Within GGA-PBE, a neutral missing Te atom (VTe) (next to 3 Al) in a sheet of indium gallium aluminum telluride (InGa2Al3Te6) (36 atoms per supercell) (remark: doubtful) is found to have an ionization potential of 5.0 eV.
Within GGA-PBE, the (100) surface plane of hafnium zirconium silicide (HfZrSi2) (P21/m, monoclinic) (t_film = 5.3 Å) is found to have a mean distance to the nearest neighbour of 2.646 Å, a distance between the film's outermost nuclei of 3.870 Å and a shortest distance between two atoms of 2.624 Å.
Neutral Se on the Te site (SeTe) (site 1 of 3) in NbSeTe (Cm, monoclinic) (27 atoms per supercell) was studied in PBE+D3(BJ), where its mean outward shift of the defect site's first shell of neighbours equals -0.009 Å and its largest shift of a host atom equals 0.032 Å.
As substituting for Te (AsTe) in Ga2TeSe (P-6m2, hexagonal) (1/8 substitution) was studied in PET-OMat-S+D3(BJ) (machine-learned potential), where its substitution energy equals 0.7 eV.
Bi substituting for Se (BiSe) in Cd2Mg2SeTe3 (Amm2, orthorhombic) (1/4 substitution) was studied in GGA-PBE, where its lattice constant a equals 4.612 Å, its lattice constant b equals 9.065 Å, its lattice constant c equals 13.03 Å, its mean distance from the doped site to its 4 nearest neighbours equals 2.914 Å and its change in volume per atom equals 1.740 %.
Within GGA-PBE, a neutral interstitial H atom (H_i) in indium gallium aluminum oxide (InGa2AlO6) (R3, rhombohedral) (40 atoms per supercell) is found to have a theoretical widest gap near the Fermi level of 2.610 eV and a theoretical gap between filled and empty levels of 0.000 eV.
A neutral missing S atom (VS) (site 1 of 4) in 6R-tantalum disulfide (24 atoms per supercell) was studied in r2SCAN+SOC, where its density of states within about 0.4 eV of the Fermi level equals 0.459 states/eV per atom.
The (11-20) surface of TlGaPAs (R3m) (6.2 Å film) was studied in HSE, where its electron affinity equals 4.4 eV.
Within BLYP, the (110) surface plane of intermetallic Fe4Co (I4/m, tetragonal) (t_film = 4.5 Å) is found to have a net moment of 2.6 μB per atom.
Within HSE06@PBE, MoSSe (P3m1, trigonal) is found to have a theoretical widest gap near the Fermi level of 1.119 eV and a theoretical gap between filled and empty levels of 1.119 eV. When MoSSe (P3m1) is measured, the optical gap is 1.78 eV (film, 1 layer, 0 K, photoluminescence of the neutral exciton).
A neutral Sn vacancy in NaSnP (P63mc) (24-atom cell) was studied in DFT-LDA, where its theoretical widest gap near the Fermi level equals 0.381 eV and its theoretical gap between filled and empty levels equals 0.000 eV. In the lab, undoped NaSnP (P63mc) shows an optical gap of 0.95 eV (from a Tauc plot for an indirect gap, at an unstated temperature, by diffuse reflectance).
Within GGA-PBEsol, the (11-20) surface of GaAlPSb (R3m) (4.1 Å film) is found to have a surface energy of 0.5 J/m².
The (10-10) surface plane of wurtzite boron phosphide (P63mc, hexagonal) (t_film = 11.0 Å) was studied in GGA-PBEsol, where its theoretical smallest direct gap equals 1.394 eV. Experiment gives BP (F-43m) a smallest direct gap of 4.25 eV (film, photo- and electroreflectance).
Within GGA-PBE, the (11-20) surface plane of lead tin selenide (PbSnSe2) (R-3m, rhombohedral) (t_film = 8.5 Å) (remark: doubtful: it includes the strain energy of another functional's geometry) is found to have a surface energy of 0.2 J/m².
Within PET-OMAD-S (machine-learned potential), Nb4AsP3 (P1, triclinic) is found to have an energy of mixing from NbP and NbAs in the I41md structure of 9.027 meV/atom.
Within GGA-PBEsol, a neutral Pa interstitial (Pa_i) in sodium octafluoroprotactinate(V) (I4/mmm, tetragonal) (24 atoms per supercell) is found to have a net spin moment of the cell of 3 μB.